Simulation summary

r2SCAN gives La3GeS2 (C2/c) a heat of formation of -2.02 eV/atom.

r2SCAN predicts that FeGaAl (Pmmm) has a total magnetic moment per atom of 0.47 Bohr magnetons per atom.

r2SCAN gives HfTi5Sn4 (P4/m) an a of 7.397 Å, a unit cell dimension c of 3.613 Å, a D_calc of 7.498 g cm⁻³, an average nearest-neighbor distance of 2.773 Å, a shortest center-to-vertex distance in the Sn coordination polyhedron of 2.750 Å and a longest center-to-vertex distance in the Sn coordination polyhedron of 2.916 Å.

HSE06 predicts that TiMo2Al2 (P4/mbm) has a calculated E_gap of 0.00 eV.

r2SCAN gives Ti3Pd3Si2Ge (P-6) a near-Fermi-level density of states (DOS, window half-width ≈ 0.2 eV) of 0.500 states/eV per atom.

HSE06 predicts that BaMnNiP2 (I-4m2) has a near-Fermi-level density of states (DOS, window half-width ≈ 0.2 eV) of 0.247 states/eV per atom.

LAK gives Ni5InSn2 (R3m) (under 2 GPa) a calculated E_gap of 0.00 eV.

r2SCAN gives Ag3Cu3Pt (Cmcm) (+1% (100) biaxial strain) an atomic volume of 14.7 Å3/atom.

r²SCAN+D3(BJ) gives C2Br3N (Cmc21) (under 3 GPa) an atomic volume of 19.8 Å3/atom.

HSE06+D3 predicts that In3Ga5Se5S3 (P3m1) (under 1 GPa) has a calculated direct band gap of 1.677 eV.

MACE-MPA-0 (machine-learned potential) predicts that CoGaAl (P42/mmc) ([001] axis strained uniaxially by +1%) has an atomic volume of 14.8 Å3/atom.

PET-OMAD-S (machine-learned potential) gives L12 Pt3In (Pm-3m) an atomic volume of 15.9 Å3/atom. Measurements on it find a volume of 15.86 Å³/atom (diffraction).